Calculated properties

- monoclinic AlBBaO₄ (P2₁/c, No. 14): r2SCAN calculated density 4.47 g cm⁻³, cohesive energy (E_coh) 6.38 eV per atom
- rhombohedral Cd₃Pd₃RhTb (R3̄m, No. 166): r2SCAN formation energy -0.57 eV per atom
- NaNb2O4 (Pnnm): PBE formation energy -2.35 eV per atom
- trigonal BaNaO₄V (P3, No. 143): r2SCAN+U calculated density 4.29 g cm⁻³, energy above the lowest-energy combination of other phases 12 meV per atom
- LuSc3FeCo3 (R-3m): r2SCAN formation energy -0.14 eV per atom
- NaEuAsS4 (Ama2): r2SCAN atomic volume 24.1 Å³/atom; vs expt.: volume 24.06 Å³/atom (100 K, diffraction)
- orthorhombic Cl₁₄Cs₂La₃Y (Cmcm, No. 63): HSE06 calculated minimum direct band gap 5.45 eV
- monoclinic HfLaLuMgO₆ (P2₁, No. 4): r2SCAN formation energy -3.61 eV per atom
- Mg2Co5NiC2 (P4/mmm): r2SCAN formation energy 0.02 eV per atom
- tetragonal AlNaSe₂ (I4/mcm, No. 140): HSEsol atomic volume 22.3 Å³/atom; vs expt.: AlNaSe2 (C2/c): volume 24.88 Å³/atom (diffraction)
- trigonal Mg₄NiS₅ (P3̄m1, No. 164): r2SCAN (remark: the magnetic order is undecided) largest local moment 1.46 Bohr magnetons, magnetization 0.14 T, E(lowest non-FM order) − E(FM) 0.0 meV per magnetic atom
- cubic AgIrO₃ (Fd3̄m, No. 227): r2SCAN calculated density 9.07 g cm⁻³, energy above the lowest-energy combination of other phases 30 meV per atom, cohesive energy (E_coh) 4.31 eV per atom, density of states at the Fermi energy 0.28 per eV per atom